DFT results

With PBEsol, we obtain for rock-salt PbTe in Fm-3m a unit-cell edge length a of 6.428 angstrom, a crystal density of 8.373 g/cc, a mean nearest-neighbour distance of 3.214 angstrom and a min. internuclear distance of 3.214 angstrom. Experimentally, PbTe (Fm-3m) has a = 6.45 Å (single crystal, single-crystal X-ray diffraction) and a density of 8.16 g/cm³ (300 K).
Calculations on an oxygen-for-fluorine substitution (O_F) in CrF2 in P21/c (4.17% O doping, -1.2% biaxial strain in the (100) plane) with PBEsol yield a unit-cell edge length a of 3.495 angstrom, a b lattice parameter of 4.615 angstrom, a c of 5.445 angstrom, an average distance from the dopant site to its 2 nearest neighbors of 1.919 angstrom and a volumetric strain based on volume per atom of -3.043 %.